DFT results

Task: estimate the DFT (LDA) result for AuSn (space group Pm-3m) (remark: doubtful).
Answer: avg. Fermi velocity v_F 12.74 10⁵ m/s

Q: What does DFT (PBEsol) give for LaP (lanthanum monophosphide) (space group Pm-3m) (remark: doubtful)?
A: The avg. Fermi velocity v_F is 3.669 10⁵ m/s.

Q: What does HISS give for AlAg (space group Pmma) (remark: doubtful)?
A: The avg. Fermi velocity v_F is 9.360 10⁵ m/s.

Q: What does DFT (PBEsol) give for AuIr3 (space group I4/mmm) (in the unit cell of Ir3Rh) (remark: doubtful)?
A: The avg. Fermi velocity v_F is 4.213 10⁵ m/s.

Task: estimate the DFT (PBEsol) result for LaBi (lanthanum monobismuthide) (space group P4/mmm) (under 1.5 GPa) (remark: doubtful).
Answer: avg. Fermi velocity v_F 3.668 10⁵ m/s

Task: estimate the N12 result for CoNi3 (space group P-6m2).
Answer: avg. Fermi velocity v_F 2.296 10⁵ m/s, degree of spin polarisation around E_F -79.30 % and largest single-site spin moment (m_max) 1.624 μ_B
Measurements on CoNi3 (alloy, Fm-3m) find an ordered moment of 1.9 μB (for Co, neutron diffuse scattering).

Q: What does DFT (r2SCAN) give for AuBiPb (space group F-43m) (remark: doubtful: the k-mesh, or the interpolation on it, may be too coarse)?
A: The avg. Fermi velocity v_F is 8.009 10⁵ m/s.

Q: What does DFT (PBEsol) give for Li3Mg (space group Pm-3m) (remark: doubtful)?
A: The avg. Fermi velocity v_F is 7.441 10⁵ m/s.

Task: estimate the DFT (PBEsol) result for CePd2In (space group Fm-3m).
Answer: avg. Fermi velocity v_F 1.999 10⁵ m/s, degree of spin polarisation around E_F 33.02 % and largest single-site spin moment (m_max) 0.273 μ_B
Experiment gives CePd2In (P63/mmc) an ordered moment of 0.11 μB (for Ce, In NMR and NQR in the antiferromagnetic state).

Q: What does DFT (PBEsol) give for BiCdSSe (space group R3m) (remark: doubtful)?
A: The avg. Fermi velocity v_F is 6.031 10⁵ m/s.

Task: estimate the SCAN+rVV10 result for CsCl-type AlIr (+1.5% biaxial strain parallel to (111), zero out-of-plane strain) (remark: doubtful).
Answer: avg. Fermi velocity v_F 4.138 10⁵ m/s

Task: estimate the DFT (PBEsol) result for AlAuZn2 (space group P4/mmm) (in the unit cell of Ag2AuAl) (remark: doubtful).
Answer: avg. Fermi velocity v_F 10.75 10⁵ m/s